We ran PBEsol on the (110) surface plane of Al2RhFe in P4/mmm (4.1 Å slab) and found that its WF is 4.60 eV.

When a neutral vacant oxygen site (Va_O) (next to 1 In and 1 Sb) in InBa3Sb2O9 in P-3m1 (supercell size: 45 atoms, reference: pure elements) is calculated with MACE-MPA-0 (machine-learned potential), the energy of formation is 3.39 eV.

When Zn substituting for Al (next to 6 Al, 3 Cu and 3 W) in WMoCu2Al8 in P312 (1 in 24) is calculated with HSE06, the substitution energy is 0.48 eV.

We ran HSE06 on Pd2Ni2ZrHf2As4 in Fmm2 and found that its mean atomic volume is 18.6 Å³/atom.

When BaN6 in P21/m is calculated with LDA, the theoretical band gap E_g is 3.81 eV.

We ran BLYP on Ca4IrO6 in R-3c and found that its maximum site-projected spin moment is 0.578 Bohr magnetons. When it is measured, the ordered moment is 0.42 μB (for Ir, taking the moments' arrangement from a calculation, at 4 K, by neutron diffraction, on a powder).

We ran r2SCAN on a neutral F interstitial in ZrP2O6F2 in P-3 (33-atom cell) and found that its maximum site-projected spin moment is 0.105 Bohr magnetons.

When pyrochlore In2Ge2O7 is calculated with PBEsol, the ΔE_f is -1.75 eV atom⁻¹.